First-principles data

| Crystal | Symmetry | Case | measured | Method | Remark | Static dielectric constant |
|---|---|---|---|---|---|---|
| rhombohedral ordered Ga0.5Al0.5P | R3m | -1.2% biaxial strain parallel to (0001) | - | DFT (PBEsol) | - | 11.4 |
| cubic La2O3 | - | - | La2O3 (Ia-3): static permittivity 17 (film, electrical measurement) | DFT (r2SCAN) | - | 17.3 |
| tetragonal GeS2 | I-42d | keeping the SiS2 lattice | - | DFT (LDA) | - | 10.3 |
| orthorhombic ordered Mg0.25Zn0.75O | Amm2 | uniaxial strain ∥ [010]: -1% | - | DFT (PBE) | doubtful | 8.6 |